First-principles data

zinc-blende HgTe | r²SCAN+rVV10 | bulk modulus 43 GPa [expt.: bulk modulus = 43 GPa (zincblende)]
Sn3ZnNa2 (Pmc21) | mTASK | computed band gap in mTASK 0.00 eV
monoclinic NiNaO2 | r2SCAN meta-GGA | formation energy -1.40 eV/atom
MoLa2LiO6 (P21/c) | HSE06 hybrid DFT | computed least direct gap 1.64 eV | density 6.29 g/cm³ | energy above competing phases 28 meV/atom
KMgSb (P4/nmm) | r²SCAN+rVV10 | shear modulus 16 GPa | Young's modulus 41 GPa
ZrCoGe (Pnma) | r2SCAN meta-GGA | density 7.90 g/cm³ | energy above competing phases -54 meV/atom | cohesive energy 5.44 eV/atom | states at Fermi level 0.64 per eV per atom
BaKPS4 (Pnma) | r2SCAN meta-GGA | bulk modulus 19 GPa
K6Li2MnMo6O24·12H2O (R-3m) | r²SCAN+U+rVV10 | bulk modulus 41 GPa
HfZn2O4 (P4322) | r2SCAN meta-GGA | magnetic moment 0.00 μB/atom
SnRhSm (P-62m) | HSE06 hybrid DFT | bulk modulus in HSE06 112 GPa | shear modulus in HSE06 34 GPa | Young's modulus in HSE06 93 GPa
NiAsO3 (P-31m) | r²SCAN+U | bulk modulus 103 GPa
laurite (RuS2) | HSE06 hybrid DFT | computed least direct gap 2.12 eV [expt.: smallest direct gap = 1.85 eV]
MgAg2GeS4 (I-4) | r²SCAN+rVV10 | computed band gap 1.72 eV
Co2LaGe2 (I4/mmm) | r2SCAN meta-GGA | volume 17.4 Å³/atom
In6ReO12 (R-3) | r2SCAN meta-GGA | magnetic moment 0.00 μB/atom
quaternary Heusler MnCoNiSn (F-43m) | r2SCAN meta-GGA | largest atomic moment 3.80 μB | magnetisation 1.26 T | size of the spin polarisation at Fermi level 48 % | lead of parallel spins over the best other order 104.3 meV per magnetic atom [expt.: saturation moment per atom = 1.2 μB (5 K, magnetisation isotherm to 50 kOe)]